DFT results

layered hexagonal MgMoN2 / DFT-r2SCAN / lattice constant a 2.911 Å / lattice constant c 10.52 Å / density 6.379 g/cm³ / mean distance to the nearest neighbour 2.127 Å; vs expt.: a = 2.924 Å (powder XRD)
Au2InBi3 (P4/mmm) / PET-OMAD-S (machine-learned potential) (remark: without LO-TO splitting) / highest zone-center phonon 95 cm⁻¹
IrMoNb2 (P4/mmm) / DFT-r2SCAN / volume 16 Å³ per atom
BiCu2Te4Y (P2/m) / MACE-MPA-0+D3(BJ) (machine-learned potential) (remark: without LO-TO splitting) / highest zone-center phonon 167 cm⁻¹
RuW3Ni2Cu2Al8 (Fmmm) / BEEF-vdW / density of states within about 0.4 eV of the Fermi level 0.522 states/eV per atom
Mg2RuAl (P63/mmc) / PBEsol+DMFT / largest lasting moment of a d shell in the paramagnet 0.073 μB / largest instantaneous moment of a d shell 1.296 μB / mass enhancement of the quasiparticles 1.084
Ag3AuCd2Ge2S4Se4 (C2) / DFT-PBEsol / volume 24 Å³ per atom
NaYbSe2 (P63/mmc) / DFT-PBEsol (remark: 4f levels left out) / shear modulus (Hill average) 23.02 GPa / Young's modulus (Hill average) 58.73 GPa / elastic constant C11 92.49 GPa / elastic constant C12 26.36 GPa / elastic constant C13 21.19 GPa
ordered Ba0.75Ca0.25Te0.5Se0.5 (Cmmm) / DFT-PBEsol / volume 36 Å³ per atom
In3SiY3 (Imm2) / PET-OMat-S (machine-learned potential) / volume 26 Å³ per atom
GaLi2Se4Tl (Fmm2) / DFT-PBEsol / volume 25 Å³ per atom
GeMnO4 (C2/m) / rVV10 / lowest optical phonon at the zone centre (negative if imaginary) 160.3 cm⁻¹
AgBa2F2LiTe2 (P-4m2) / SevenNet-l3i5 (machine-learned potential) / elastic constant C44 18.46 GPa / Poisson's ratio (Hill average) 0.313 / longitudinal speed of sound in a polycrystal 3.309 km/s / transverse speed of sound in a polycrystal 1.728 km/s / elastic Debye temperature 195.2 K
CuIr3La2Zn4 (P-4m2) / DFT-r2SCAN (remark: doubtful) / density of states within about 0.2 eV of the Fermi level 0.365 states/eV per atom
CLu2S (R-3m) / DFT (LDA) / calculated band gap 0.0 eV
Al3Zn3Zr2 (Pmmm), biaxial ε∥ = -1.5%, (100) plane / DFT-r2SCAN / lattice constant a 4.086 Å / lattice constant b 4.016 Å / lattice constant c 7.924 Å / density 5.869 g/cm³ / mean distance to the nearest neighbour 2.817 Å / shortest distance from Zn to its first shell of neighbours 2.811 Å
orthorhombic BaSi2 (Pnma), biaxial ε∥ = +3.6%, (100) plane / DFT-HSE06 / calculated smallest direct gap 1.377 eV; vs expt.: BaSi2 (Pnma): smallest direct gap 1.39 eV (film, 500 nm, 295 K, direct absorption edge from photocurrent spectrum)
Hf2Ni3Si4 (P-3m1) / DFT-PBEsol / volume 15 Å³ per atom
NbSi2Zr3 (Cmcm) / DFT-PBEsol / formation energy -0.8 eV per atom
BaCrSe3 (Pm-3m) / DFT-PBEsol (remark: not the ground state) / density 5.955 g/cm³ / mean distance to the nearest neighbour 2.662 Å / lattice constant a 4.917 Å / mean distance from the Cr site to its 6 nearest neighbours 2.458 Å
Cr5Rh (P4/mmm) / DFT-PBEsol (remark: doubtful) / volume 12 Å³ per atom
Br2I2Sn (C2/c), P = 0.5 GPa / HSE06+D3(BJ) / calculated band gap 3.0 eV
Br3InK (R3) / r2SCAN+D3(BJ) / calculated band gap 2.0 eV
C6H22N2O6P2 (P2_1/c) / HSE06+D3(BJ) (remark: doubtful) / hole mass (harmonic mean over directions) 5.084 m_e